DFT results

According to MACE-MPA-0 (machine-learned potential), geikielite (MgTiO3) (space group R-3) has a cell volume per atom of 10.6 Å3/atom. In experiments on it, the volume is 10.25 Å³/atom (diffraction).